DFT results

With r²SCAN+rVV10, we obtain for ScGeSe3 (Cmc2_1) (remark: has imaginary modes; without LO-TO splitting) a highest Γ-point phonon frequency of 285 cm⁻¹.
With r²SCAN, we obtain for SnAuY (P6_3mc) (remark: without LO-TO splitting) a highest Γ-point phonon frequency of 182 cm⁻¹.
Calculations on SrTiV2O8 (C2/m) with r²SCAN (remark: without LO-TO splitting) yield a highest Γ-point phonon frequency of 968 cm⁻¹.
With r²SCAN, we obtain for SiO2 (C222) (remark: without LO-TO splitting) a highest Γ-point phonon frequency of 1246 cm⁻¹. In the lab, SiO2 (P42/mnm) shows a highest zone-centre phonon of 966.2 cm⁻¹ (Raman).
With r²SCAN, we obtain for ZnCu2O4 (Fd-3m) (remark: without LO-TO splitting) a highest Γ-point phonon frequency of 654 cm⁻¹.
With r²SCAN, we obtain for orthorhombic Y2W3O12 (Pbcn) (remark: without LO-TO splitting) a highest Γ-point phonon frequency of 1019 cm⁻¹.
With r²SCAN, we obtain for BiPd (P6_3/mmc) (remark: without LO-TO splitting) a highest Γ-point phonon frequency of 170 cm⁻¹.
With r²SCAN+U+rVV10, we obtain for O1-CoO2 (P-3m1) (remark: without LO-TO splitting) a highest Γ-point phonon frequency of 614 cm⁻¹.
Calculations on BaSb3 (C2/m) with r²SCAN+rVV10 (remark: without LO-TO splitting) yield a highest Γ-point phonon frequency of 168 cm⁻¹.
With r²SCAN+U, we obtain for CoNiSrF6 (P-31c) (remark: without LO-TO splitting) a highest Γ-point phonon frequency of 478 cm⁻¹.
With r²SCAN+rVV10, we obtain for SnSr4Se5 (I4) (remark: without LO-TO splitting) a highest Γ-point phonon frequency of 153 cm⁻¹.
With r²SCAN, we obtain for Na3B6O10Br (Pnma) (remark: has imaginary modes; without LO-TO splitting) a highest Γ-point phonon frequency of 1499 cm⁻¹.
With r²SCAN, we obtain for Mg3Yb4H14 (P-62m) (remark: has imaginary modes; without LO-TO splitting) a highest Γ-point phonon frequency of 1568 cm⁻¹.
With r²SCAN, we obtain for SrSb2O6 (P63/mcm) (remark: without LO-TO splitting) a highest Γ-point phonon frequency of 688 cm⁻¹.
With r²SCAN, we obtain for Sn2Pr2O7 pyrochlore (remark: without LO-TO splitting) a highest Γ-point phonon frequency of 697 cm⁻¹.
With r²SCAN, we obtain for wadsleyite (Mg2SiO4) (Imma) (remark: without LO-TO splitting) a highest Γ-point phonon frequency of 945 cm⁻¹. Measurements on Mg2SiO4 (Fd-3m) find a highest zone-centre phonon of 834 cm⁻¹ (Raman).
With r²SCAN, we obtain for spinel Sc2CdS4 (remark: without LO-TO splitting) a highest Γ-point phonon frequency of 370 cm⁻¹.
With r²SCAN, we obtain for La2NCl3 (Ibam) (remark: without LO-TO splitting) a highest Γ-point phonon frequency of 559 cm⁻¹.
Calculations on AlGaS3 (Cc) with r²SCAN (remark: without LO-TO splitting) yield a highest Γ-point phonon frequency of 502 cm⁻¹.
With r²SCAN+U, we obtain for ZrMnO4 (P2/c) (remark: without LO-TO splitting) a highest Γ-point phonon frequency of 749 cm⁻¹.
Calculations on BS (P-3m1) with r²SCAN+rVV10 (remark: without LO-TO splitting) yield a highest Γ-point phonon frequency of 1045 cm⁻¹. In the lab, BS (rhombohedral, gamma-GaS type, R-3m) shows a highest zone-centre phonon of 1047 cm⁻¹ (powder, 300 K, Raman spectroscopy).
With r²SCAN+rVV10, we obtain for Mg5CaSb4 (P-3m1) (remark: without LO-TO splitting) a highest Γ-point phonon frequency of 256 cm⁻¹.
With r²SCAN, we obtain for InPtY (P-62m) (remark: without LO-TO splitting) a highest Γ-point phonon frequency of 177 cm⁻¹.
With r²SCAN, we obtain for olivine-type ScLiSiO4 (remark: without LO-TO splitting) a highest Γ-point phonon frequency of 1056 cm⁻¹.
Calculations on Pb2O3 (R-3) with r²SCAN+rVV10 (remark: without LO-TO splitting) yield a highest Γ-point phonon frequency of 549 cm⁻¹.
With r²SCAN+rVV10, we obtain for ordered Mg0.5Hg0.5Se (P-4m2) (remark: without LO-TO splitting) a highest Γ-point phonon frequency of 286 cm⁻¹.
Calculations on ScCu3S3 (R-3) with r²SCAN (remark: without LO-TO splitting) yield a highest Γ-point phonon frequency of 334 cm⁻¹.
Calculations on Cu6GeNbS8 (P63mc) with r²SCAN (remark: without LO-TO splitting) yield a highest Γ-point phonon frequency of 435 cm⁻¹.
Calculations on NdPS (Pnma) with r²SCAN (remark: without LO-TO splitting) yield a highest Γ-point phonon frequency of 434 cm⁻¹.
Calculations on FeSb2O4 (P42/mbc) with r²SCAN+U (remark: has imaginary modes; without LO-TO splitting) yield a highest Γ-point phonon frequency of 731 cm⁻¹. Experiment gives FeSb2O4 (P42/mbc) a highest zone-centre phonon of 709 cm⁻¹ (polarised Raman).
With r²SCAN+U, we obtain for CrGeNbO6 (P4_2nm) (remark: without LO-TO splitting) a highest Γ-point phonon frequency of 838 cm⁻¹.
Calculations on BiInTa2O8 (P-1) with r²SCAN (remark: without LO-TO splitting) yield a highest Γ-point phonon frequency of 872 cm⁻¹.